First-principles data

A neutral C interstitial in HfFeB4 (Cmmm) (24-atom cell) was studied in HSE06 hybrid DFT, where its near-Fermi-level density of states (DOS, window half-width ≈ 0.4 eV) equals 0.240 states/eV per atom.
A Hf dopant on a Sc site (Hf_Sc) in orthorhombic ScRhGe (Pnma, orthorhombic) (substitution level 1/8) was studied in r2SCAN meta-GGA, where its near-Fermi-level density of states (DOS, window half-width ≈ 0.4 eV) equals 0.439 states/eV per atom.
Within r2SCAN meta-GGA, tetragonal Sc2Ga8Al (P4/mmm, tetragonal) is found to have a unit-cell parameter a of 4.003 Å and a lattice parameter c of 12.08 Å.
monoclinic Fe2Ni5 (C2/c, monoclinic) was studied in EAM (force field), where its isotropic shear modulus μ (Hill approximation) equals 58.38 GPa, its Young's modulus (Voigt–Reuss–Hill average) equals 154.0 GPa, its isotropic Poisson ratio (VRH) equals 0.319, its vL (polycrystal) equals 5.056 km s⁻¹, its polycrystalline transverse sound velocity equals 2.607 km s⁻¹ and its Debye temperature ΘD from the average sound velocity equals 388.6 K.
tetragonal MgCe2Si2 (P4/mbm, tetragonal) was studied in HSE06 hybrid DFT, where its near-Fermi-level density of states (DOS, window half-width ≈ 0.4 eV) equals 0.279 states/eV per atom, its spin polarization near EF equals -5.70 % and its maximum local spin moment equals 0.951 μ_B. In the lab, MgCe2Si2 (P4/mbm) shows an ordered moment of 1.4 μB (for Ce, at 2 K, by neutron diffraction, on a single crystal).
The (0001) surface of La4Zn2In (R-3m) (8.4 Å film) was studied in HSE03, where its workfunction equals 2.3 eV.
Within r2SCAN+D3(BJ)-ATM, a Ca dopant on a Cu site (Ca_Cu) in tetragonal Cu2ZnI4 (I-42m, tetragonal) (substitution level 1/10) (remark: doubtful) is found to have an energy of substitution of -1.3 eV.
a tetragonal AuAg8(100) slab (I4/mmm, tetragonal) (4.3 Å slab) was studied in r2SCAN meta-GGA (remark: doubtful), where its near-Fermi-level density of states (DOS, window half-width ≈ 0.2 eV) equals 0.271 states/eV per atom.
Within HSE06 hybrid DFT, a neutral missing Al atom (v_Al) (site 2 of 2) in trigonal ScAl5N6 (P31m, trigonal) (supercell size: 36 atoms) is found to have a calculated widest band gap in the vicinity of the Fermi level of 2.763 eV, a calculated HOMO-LUMO gap of 1.395 eV, a total magnetic moment per cell of 3 μ_B and a maximum local spin moment of 0.594 μ_B.
Within HISS, orthorhombic CdZn4O5 (Imm2, orthorhombic) is found to have a calculated widest band gap in the vicinity of the Fermi level of 2.856 eV and a calculated HOMO-LUMO gap of 2.856 eV.
Within r2SCAN meta-GGA, a neutral Y vacancy (next to 3 Te) in Y7Au2Te2 (Imm2) (33-atom cell, from the pure elements) is found to have an E_f of 2.2 eV.
a tetragonal BaAu2Ga2(100) slab (I4/mmm, tetragonal) (6.8 Å slab) was studied in WC, where its near-Fermi-level density of states (DOS, window half-width ≈ 0.2 eV) equals 0.523 states/eV per atom.
Within HSE06 hybrid DFT, Mn substituting for Y in fergusonite YNbO4 (C2/c) (1 in 4) (remark: doubtful: it includes the strain energy of another functional's geometry) is found to have an energy of substitution of 6.9 eV.
Within HSE06 hybrid DFT, an orthorhombic Ba2CdSb2(100) slab (Cmc2_1, orthorhombic) (7.3 Å slab) is found to have an E_surf of 0.7 J m-2.
Ga3Al3N4P2 (P3m1) was studied in r2SCAN meta-GGA, where its unit-cell parameter a equals 3.353 Å and its lattice parameter c equals 16.71 Å.
orthorhombic CoPt3Ni2 (Cmmm, orthorhombic) was studied in DFT (PBEsol), where its vL (polycrystal) equals 4.977 km s⁻¹, its polycrystalline transverse sound velocity equals 2.642 km s⁻¹ and its Debye temperature ΘD from the average sound velocity equals 375.0 K.